Calculated properties

## cubic potassium bromide (Pm-3m)
PBE0 results
computed band gap: 6.07 eV
expt.: KBr (Fm-3m): band gap = 7.4 eV

## CsCl-type LaZn (Pm-3m)
DFT (PBEsol) results
density of states within about 0.4 eV of the Fermi level: 0.988 states/eV per atom

## monoclinic ZnSiPAs (Cc), (010) facet, 7.7 Å film
HSE06@PBE results
computed smallest direct gap: 1.560 eV

## beta-nickel(II) sulfide, (11-20) facet, 18.8 Å film
DFT (PBEsol) results
mean distance to the nearest neighbour: 2.196 Å
distance between the film's outermost nuclei: 17.45 Å
shortest distance between two atoms: 2.161 Å

## orthorhombic Ge5Si9 (Imm2)
GFN1-xTB (tight binding) results
bulk modulus: 80 GPa

## trigonal GaBSb2 (P3m1), (11-20) facet, 6.0 Å film
DFT (PBEsol) results
surface energy: 0.39 J/m²

## indium phosphide, (110) surface slab, about 8 Å thick
PW91 results
electron affinity: 4.09 eV

## triclinic Sn3Se2S4 (P-1), 2D form, 1 layer
HSE06@PBE results
computed band gap: 2.05 eV

## GaAlNP (Pm), O substituting for N (next to 3 Al and 1 Ga), 1 in 8
DFT-LDA results
remark: doubtful: it includes the strain energy of another functional's geometry
substitution energy: -2.07 eV

## tetragonal lead titanate
DFT (PBEsol) results
lattice constant a: 3.861 Å
lattice constant c: 4.261 Å
expt.: a = 3.896, c = 4.136 Å (tetragonal perovskite type)

## rhombohedral PtTe (R-3m)
r2SCAN meta-GGA results
remark: doubtful: it includes the strain energy of another functional's geometry
formation energy: -0.39 eV per atom

## MgCuAl2 (Cmcm)
r2SCAN+rVV10 results
density of states within about 0.4 eV of the Fermi level: 0.256 states/eV per atom

## Ga3PAs2 (P63mc), (10-10) surface, 10.2 Å film
DFT (PBEsol) results
surface energy: 0.63 J/m²

## trigonal TiMoC (P3m1), neutral Ti-on-Mo antisite, 27-atom cell, from the pure elements
DFT (PBE) results
formation energy: -0.56 eV

## VNiSi (F-43m)
DFT (PBE) results
density of states within about 0.2 eV of the Fermi level: 1.327 states/eV per atom
mean Fermi velocity: 1.348 10⁵ m/s
spin polarisation near the Fermi level: 83.11 %
shear modulus (Hill average): 72.50 GPa
Young's modulus (Hill average): 190.1 GPa
elastic constant C11: 242.3 GPa

## beta-LiAsSe2, (010) facet, 8.1 Å film
PW91 results
electron affinity: 4.54 eV

## monoclinic Ga2Al3P5 (Cm), neutral P vacancy (site 4 of 5), 30-atom cell
r2SCAN meta-GGA results
mean outward shift of the defect site's first shell of neighbours: -0.173 Å
largest shift of a host atom: 0.245 Å

## trigonal GaAl2PAs2 (P3m1), neutral Al-on-As antisite (next to 3 Al and 1 Ga), under +1.5% of biaxial strain in the (0001) plane (on the ordered crystal's own axes), 24-atom cell, from the pure elements
r2SCAN meta-GGA results
remark: doubtful: it includes the strain energy of another functional's geometry
formation energy: 3.45 eV

## tetragonal MgZnO2 (P-4m2), Fe replacing Zn, 1 in 8
DFT (PBE) results
computed widest gap near the Fermi level: 1.057 eV
computed gap between filled and empty levels: 0.000 eV
expt.: MgZnO2 (alloy, P63mc): band gap = 4.5 eV (film)

## In4P3As (R3m), Cd substituting for In (site 4 of 4), 1 in 16
PET-OMAD-S (machine-learned potential) results
substitution energy: 0.69 eV

## trigonal InGaAlP3 (P3m1), (11-20) facet, 4.0 Å film
DFT-LDA results
ionization potential: 5.88 eV

## monoclinic Pb3ZrTi2O9 (Pm), Fe replacing Ti (6-fold site), 1 in 4
PBE+U results
net spin moment of the cell: 4 μB
largest spin moment on one atom: 3.527 μB

## WMoC (P3m1), neutral W interstitial, 27-atom cell
DFT (PBEsol) results
density of states within about 0.4 eV of the Fermi level: 0.489 states/eV per atom

## In3AsSb2 (I-4m2)
LAK results
remark: doubtful: it includes the strain energy of another functional's geometry
formation energy: -0.33 eV per atom